| crystal | space group | experimental value | functional | result |
|---|---|---|---|---|
| LiFe2F6 | P321, no. 150 | - | r2SCAN+U | maximum on-site magnetic moment 4.08 μ_B; saturation magnetization 0.64 T; ferromagnetic stabilization energy relative to the lowest competing magnetic order -18 meV per magnetic atom |
| V2B3 | Cmcm, no. 63 | - | PBE | shear modulus 239.6 GPa; Young's modulus 560 GPa |
| lanthanum lutetium oxide | P3m1, no. 156 | LaLuO3 (Pnma): optical gap = 5.6 eV (at an unstated temperature, on a single crystal) | r2SCAN | computed band gap Eg 4.5 eV |
| BaCoAlO4 | Pm, no. 6 | - | r2SCAN+U | net spin moment 0.0 μ_B/atom |